Computed values

[DFT (r2SCAN)] L12 scandium trialuminide: cell parameter a = 4.084 Å; vs lab value: a = 4.103 Å (L12 ordered cubic, 300 K)
[MS2] Li₂ZnGe (space group F-43m): cell parameter a = 6.058 Å; vs lab value: a = 6.123 Å (cubic, single crystal, 298 K, single-crystal X-ray diffraction)
[optB86b-vdW] alpha-Cd3P2 (space group P42/nmc): cell parameter a = 8.782 Å, cell length c = 12.326 Å; vs lab value: a = 8.76, c = 12.31 Å (tetragonal)
[revTPSS] Bi₁₂TiO₂₀ (space group I23): cell parameter a = 10.168 Å; vs lab value: a = 10.174 Å (sillenite, single crystal)